First-principles data

compound	symmetry	case	method	remark	atomic volume [Å³/atom]	experiment
cubic BN	-	under uniaxial strain of +2% in the [001] direction	DFT (PBEsol)	-	5.9	unstrained BN (F-43m): volume 5.91 Å³/atom (diffraction)
Ca4PCl5	C2/m	under uniaxial strain of +1% in the [100] direction	MACE-MPA-0 (machine-learned potential)	-	29.0	-
Ni2GeO4	Fd-3m	external pressure of 16 GPa	DFT (PBEsol)	-	9.2	-
InCu5Sn2	Amm2	-	MACE-MPA-0 (machine-learned potential)	-	16.6	-
CoAsO4	C2/m	external pressure of 6 GPa	DFT-LDA	-	9.1	-
MgFe2O3	C2/m	external pressure of 1.5 GPa	DFT (PBEsol)	not the ground state	9.3	-
CrPt2Pd	P4/mmm	-	HSE03	-	14.9	-
Ta6C5	C2/m	-1% equibiaxial strain in (001)	BEEF-vdW	-	11.9	-
ScAsO3	R3m	-	DFT (PBEsol)	-	14.3	-
Ca3Hf2O7	I4/mmm	-	DFT (PBEsol)	-	13.8	-
Hg5S2Se2Te	R3m	-	Stillinger-Weber (force field)	-	27.8	-
SrGa	C2/m	-	SOGGA11	-	38.7	-
SrAg2PbCl6	R-3	external pressure of 4.5 GPa	DFT (PBEsol)	-	24.1	-
γ′-Fe4N	-	-	DFT (PBEsol)	-	10.0	Fe4N (P-43m): volume 10.89 Å³/atom (diffraction)
GaBiS4	Cmmm	-	PBEsol+D3(BJ)	-	22.1	-
Nb2W	I4/mmm	-	HISS	-	17.1	-
wurtzite BeO	P63mc	-	HSE06 hybrid DFT	-	6.8	volume 6.90 Å³/atom (diffraction)
Mg2Zn2S3Te	P3m1	external pressure of 4 GPa	DFT (PBEsol)	-	21.6	-
Na2CdSiSeTe3	Cm	-	DFT (PBEsol)	-	30.1	-
InAl2N3	P-3m1	external pressure of 12 GPa	r2SCAN meta-GGA	-	9.3	-
Rb3CuI2	Immm	-	MACE-MPA-0 (machine-learned potential)	-	48.6	-
La2Pt4Zn3Ag	C222	-	DFT (PBEsol)	-	19.2	-
Mg2NiSi	P63/mmc	-	r2SCAN+rVV10	-	15.5	-
VTiCN	R3m	-	r2SCAN+rVV10	-	9.2	-